ErTi3N4 (P63/mmc) was studied in MACE-MPA-0 (machine-learned potential), where its mean atomic volume equals 10.5 Å³ per atom.
Within rev-vdW-DF2, rhenium hexafluoride (P-31m) is found to have a mean atomic volume of 14.1 Å³ per atom.
Ba3ZnAlSn2 (Imm2) was studied in GGA-PBEsol, where its mean atomic volume equals 34.1 Å³ per atom.
Al3Cu2Ag (P-3m1) was studied in r²SCAN, where its mean atomic volume equals 14.1 Å³ per atom.
Within HSE12s, Ga2Li2YCa (P-3m1) is found to have a mean atomic volume of 22.9 Å³ per atom.
Within SevenNet-0 (machine-learned potential), Sn3In5AuCo3 (Cm) is found to have a mean atomic volume of 21.1 Å³ per atom.
NbO2 (Pbca) was studied in GGA-PBEsol, where its mean atomic volume equals 10.6 Å³ per atom. In experiments on NbO2 (I41/a), the volume is 11.71 Å³/atom (diffraction).
Within GGA-PBEsol, HgZn5 (P-62m) is found to have a mean atomic volume of 15.6 Å³ per atom.
Within r2SCAN+rVV10, CSe2 (Pa-3) is found to have a mean atomic volume of 29.4 Å³ per atom.
Cd3MgSe4 (C2/m) was studied in CHGNet 0.3.0 (machine-learned potential), where its mean atomic volume equals 23.5 Å³ per atom.
Within MACE-MPA-0 (machine-learned potential), Sr5S4Se (C2/m) is found to have a mean atomic volume of 28.5 Å³ per atom.
Within MS-PBEl, Y3Rh2Pt (P4/mmm) is found to have a mean atomic volume of 20.5 Å³ per atom.
Within rVV10, VZrMo2Se8 (Pmm2) is found to have a mean atomic volume of 22.2 Å³ per atom.
Within SevenNet-0 (machine-learned potential), CrNi2 (Fmmm) (remark: doubtful: it relaxed to a cell whose proportions differ from the given one's by over 8%) is found to have a mean atomic volume of 10.8 Å³ per atom.
PbAl4Pt (P4/mmm) was studied in r²SCAN, where its mean atomic volume equals 20.3 Å³ per atom.
SnSr3S (Pm-3m) was studied in HSE, where its mean atomic volume equals 35.8 Å³ per atom.